First-principles data

[r2SCANh] GaSe [Pnnm] (remark: without LO-TO splitting): ω_max(Γ) = 303 cm-1; vs experiment: GaSe (ε, P-6m2): highest zone-centre phonon 308 cm⁻¹ (298 K, A1' mode, Raman)
[r2SCAN+rVV10] K2NaSbSe2S2 [Fmm2] (remark: without LO-TO splitting): ω_max(Γ) = 357 cm-1
[HSEsol] Rb2Sn4TeCl8 [I4/m] (remark: without LO-TO splitting): ω_max(Γ) = 271 cm-1
[r2SCAN] AlTaO4 [Cmmm] (remark: without LO-TO splitting): ω_max(Γ) = 859 cm-1
[B3LYP] Ti3SnO8 [C2/m] (remark: without LO-TO splitting): ω_max(Γ) = 782 cm-1
[r2SCAN] Ba12Hf6Zr5TiO36 [C2/m] (remark: without LO-TO splitting): ω_max(Γ) = 801 cm-1
[r2SCANh] ZnGa2SnN4 [Pc] (remark: without LO-TO splitting): ω_max(Γ) = 708 cm-1
[r2SCAN+rVV10] ZnIn3AsSe4 [R3m] (remark: without LO-TO splitting): ω_max(Γ) = 238 cm-1
[r2SCAN] Mg2ZnP2 [P3m1] (remark: without LO-TO splitting): ω_max(Γ) = 364 cm-1
[r2SCAN] Ca2TeF2 [P-3m1] (remark: without LO-TO splitting): ω_max(Γ) = 315 cm-1
[r2SCAN] ordered Mg0.75Zn0.25O [Pm-3m] (remark: without LO-TO splitting): ω_max(Γ) = 534 cm-1
[r2SCAN+U] Ba2NiWO6 [Fm-3m] (remark: without LO-TO splitting): ω_max(Γ) = 814 cm-1; vs experiment: highest zone-centre phonon 816 cm⁻¹ (powder, Raman)
[r2SCAN] BaTiO(BO3)F [P6_3] (remark: without LO-TO splitting): ω_max(Γ) = 1254 cm-1
[r2SCAN+U] Fe4B6O13 [I-42m] (remark: without LO-TO splitting): ω_max(Γ) = 1085 cm-1
[r2SCAN+U] orthorhombic YFeO3 (remark: without LO-TO splitting): ω_max(Γ) = 649 cm-1
[r2SCANh] ZnAlON [P4_12_12] (remark: without LO-TO splitting): ω_max(Γ) = 713 cm-1